Simulation summary

Compound  Symmetry  Method  Bulk modulus B_0 [GPa]  expt.
BiS2  C2/m  r2SCAN+rVV10  38  bulk modulus 35.5 GPa (monoclinic high-pressure phase, powder XRD in diamond anvil cell)
ZnGeF6  R-3, No. 148  DFT (r2SCAN)  36  -
Li5Cu2Fe5O12  C2, No. 5  r2SCAN+U+rVV10  141  -
UHf4N5  R-3m, No. 166  DFT (r2SCAN)  255  -
CdAl4As4S  Imm2, No. 44  DFT (r2SCAN)  72  -
ε1-Cu3Ge  -  DFT (r2SCAN)  144  -
CuGeAsTe  R3m, No. 160  DFT (r2SCAN)  63  -
Ti5B6  Cmmm  DFT (r2SCAN)  226  -